{"formula": "Sn2Ge2Si3", "sg": "R3m", "case": "+1.6% biaxial strain in the (0001) plane", "xc": "BEEF-vdW", "calculated band gap [eV]": 0.00}
{"formula": "C14H16Cl2N2O6", "sg": "P-1", "case": "at 0.5 GPa", "xc": "r2SCAN+rVV10", "calculated band gap [eV]": 1.61}
{"formula": "Mg4Sn3S7", "sg": "Imm2, #44", "case": "pressurized to 0.5 GPa", "xc": "r²SCAN", "calculated band gap [eV]": 0.39}
{"formula": "fluorite-type platinum dialuminide", "case": "uniaxial strain ε = -1% along [111]", "observed": "unstrained PtAl2 (Fm-3m): band gap 0 eV (a metal, no gap)", "xc": "r²SCAN", "calculated band gap [eV]": 0.00}
{"formula": "BaBiSe2F", "sg": "P4/nmm, #129", "xc": "evGW0@r2SCAN", "calculated band gap [eV]": 0.76}
{"formula": "magnesium metagermanate", "sg": "P2_1/m, #11", "case": "uniaxial strain ε = -3% along [010]", "observed": "unstrained MgGeO3 (Pbca): optical gap 5.68 eV (polycrystal, 295 K, diffuse reflectance)", "xc": "LMBJ", "calculated band gap [eV]": 6.06}
{"formula": "NiSiP2", "sg": "P-4m2, #115", "case": "biaxial ε∥ = -1%, (001) plane", "xc": "GAM", "calculated band gap [eV]": 0.00}
{"formula": "Y5N", "sg": "R-3m, #166", "case": "uniaxial strain ε = -0.75% along [1-100]", "xc": "HSE", "calculated band gap [eV]": 0.00}